Simulation summary

formula; space group; theory; volume [Å³ per atom]; experiment
NdAs2O4Cl; P4/mmm; r²SCAN; 14.5; -
rhombohedral CaY2ZrO6; R3; PBEsol; 13.8; -
GeO2; C2/m; SevenNet-0 (machine-learned potential); 22.2; GeO2 (P42/mnm): volume = 9.20 Å³/atom (diffraction)
tetragonal Sc2Zn; I4/mmm; PBEsol; 20.1; -
Ta7Cr; I4/mmm; r2SCAN-L; 17.4; -
monoclinic Y4GeAsSe2; P2/m; PET-OMat-S (machine-learned potential); 24.8; -
trigonal Sn2SiSSe5; P3m1; rVV10; 24.8; -
monoclinic Cu2ZrTe3; P21/m; rVV10; 26.5; -